Simulation summary

| Compound | Space group | Case | Functional | Remark | Result | observed |
|---|---|---|---|---|---|---|
| SnSi₂O₆ | C2 | uniaxial strain ∥ [100]: -1% | rigid-ion Morse (force field) | - | strain-induced change in total energy 0.208 meV/atom; longitudinal stress in uniaxial tension (+) or compression (−) -0.410 GPa | - |
| Ti₄CN₃ | C2/m | -2% isotropic strain within the (010) plane | GGA-PBEsol | - | density of electronic states g(E) within roughly 0.2 eV on either side of the Fermi level 0.361 states/eV per atom | - |
| LiNbO2 | P63/mmc | +1% biaxial strain in the (11-20) plane | GGA-PBEsol | - | total (electronic + ionic) dielectric constant 15.2 | - |
| ordered Mg₀.₂₅Zn₀.₇₅O | P3m1 | -1.2% isotropic strain within the (0001) plane | GGA-PBE | - | a 3.253 Å; length of lattice vector c 10.64 Å; ρ 4.844 g/cc; average nearest-neighbour interatomic distance 1.989 Å; shortest center-to-vertex distance in the Mg coordination polyhedron 1.973 Å; longest center-to-vertex distance in the Mg coordination polyhedron 1.993 Å | - |
| NbN | I4₁md | -1.5% isotropic strain within the (001) plane | GGA-PBE | - | strain-induced change in total energy 12.51 meV/atom; direction-averaged in-plane stress σip (positive for tension) -12.24 GPa | - |
| ZrTiSi2 | Pmn21 | at 5 GPa | GGA-PBE | - | calculated energy band gap 0.00 eV | - |
| ScTaP₂ | P3̄m1 | +2% isotropic strain within the (0001) plane | GGA-PBEsol | - | density of electronic states g(E) within roughly 0.2 eV on either side of the Fermi level 0.331 states/eV per atom; strain-induced change in total energy 8.806 meV/atom; direction-averaged in-plane stress σip (positive for tension) 4.155 GPa | - |
| CeTe₃ | - | two-dimensional (2D) nanosheet | LDA | - | max. atomic spin moment ms 0.649 μ_B | - |
| cubic ZrO2 | Fm-3m | at 3 GPa | GGA-PBEsol | - | calculated energy band gap 3.36 eV | ZrO2 (cubic fluorite, Fm-3m) at ambient pressure: band gap 5.8 eV (indirect) |
| CoNi₂Si₆ | Immm | uniaxial strain ∥ [100]: +1% | GGA-PBEsol | - | longest center-to-vertex distance in the Si coordination polyhedron 2.327 Å | - |
| MnTa₂O₆ | P4₂/mnm | - | GGA-PBE | doubtful: it includes the strain energy of another functional's geometry | formation energy per atom -2.67 eV atom⁻¹ | - |
| NaTaN₂ | R3̄m | - | TPSS | doubtful: it includes the strain energy of another functional's geometry | formation energy per atom -0.64 eV atom⁻¹ | - |
| NiO2 | - | sheet, -1.5% biaxial strain in its plane | HSE | doubtful: the step to a band edge, which was taken from another method's bands, may not hold here | ionization energy 9.78 eV | - |
| AlPN₂ | C2/m | - | HSE06@PBE | - | calculated energy band gap 2.24 eV | - |
| GaB₃As₂Sb₂ | P3m1 | pressurized to 8 GPa | LDA | - | density of electronic states g(E) within roughly 0.2 eV on either side of the Fermi level 0.061 states/eV per atom | - |
| TaNbP2 | Pmmn | - | WC | - | density of electronic states g(E) within roughly 0.2 eV on either side of the Fermi level 0.617 states/eV per atom | - |
| ordered Ge₀.₆₂₅Si₀.₃₇₅ | R3m | uniaxial strain ∥ [0001]: +2.25% | SevenNet-0 (machine-learned potential) | - | atomic volume 22.4 A^3/atom | - |
| ordered GaSe₀.₅S₀.₅ | - | two-dimensional (2D) nanosheet, biaxial strain ε∥ = +2% | HSE06@PBE | - | ionization energy 6.38 eV | - |
| cubic In₂Ge₂O₇ | - | uniaxial strain ∥ [111]: -1.2% | HSE06@PBE | - | calculated direct gap Eg,dir 2.766 eV | unstrained In2Ge2O7 (C2/m): band gap 4.43 eV |
| CaPb2PSb | P3m1 | - | GGA-PBE | - | c33 31.54 GPa; c44 5.82 GPa | - |
| Rb₃Mn₂CoF₉ | P6₃/mmc | - | PBE+U | - | a 6.103 Å; length of lattice vector c 14.98 Å | - |
| NiCu₃Al₃ | Cm | uniaxial strain ∥ [010]: -2.25% | LDA | - | calculated energy band gap 0.00 eV | - |
| 4H-SiC | - | -1.5% (101̄0) biaxial strain, out-of-plane dimension fixed | GGA-PBE | - | CBM effective mass 0.35 m_0 | unstrained SiC (4H, P63mc): electron mass 0.36 m_e (300 K) |
| TiTaNb₂N₄ | P4/mmm | - | SevenNet-0 (machine-learned potential) | doubtful: it relaxed to a cell whose proportions differ from the given one's by over 8% | formation energy per atom -1.15 eV atom⁻¹ | - |
| AlTaO₄ | R3̄m | - | GGA-PBE | - | atomic volume 9.7 A^3/atom | AlTaO4 (C2/m): volume 11.73 Å³/atom (diffraction) |
| Fe₃Co₂Mn | P4/mmm | - | WC | - | calculated energy band gap 0.00 eV | - |
| SnZn₃O₄ | P3m1 | - | SevenNet-l3i5 (machine-learned potential) | - | atomic volume 14.1 A^3/atom | - |
| GeSi₅ | Pmma | pressurized to 1.5 GPa | GFN1-xTB (tight binding) | without LO-TO splitting | highest-frequency Γ mode without LO–TO splitting 455 cm⁻¹ | - |
| TiVCo₂Si₂ | Pmc2₁ | uniaxial strain ∥ [001]: +1.2% | PET-OMat-S (machine-learned potential) | - | atomic volume 12.6 A^3/atom | - |
| ordered In₀.₅Ga₀.₅Se₀.₅Te₀.₅ | R3m | +1.5% isotropic strain within the (0001) plane | PBE+D3(BJ) | - | softest optical mode frequency at q = 0 (negative if unstable) 43.01 cm⁻¹ | - |
| Co5Cu3 | P-6m2 | - | GGA-PBE | - | density of electronic states g(E) within roughly 0.2 eV on either side of the Fermi level 0.816 states/eV per atom; spin polarization ratio near the Fermi energy -60.00 %; max. atomic spin moment ms 1.727 μ_B | - |
| ordered Sn₀.₁₂₅Si₀.₈₇₅ | Pmm2 | pressurized to 2 GPa | HSE | doubtful: the step to a band edge, which was taken from another method's bands, may not hold here | calculated energy band gap 0.81 eV | - |